Simulation summary

Experimentally, unstrained SiC (6H, P63mc) has a band gap of 3.0 eV (UV-Vis-NIR transmission).
Q: What does HSE06@PBE give for SiC (P-6m2) ((0001)-plane biaxial strain: +2.4%)?
A: The computed band gap is 2.11 eV.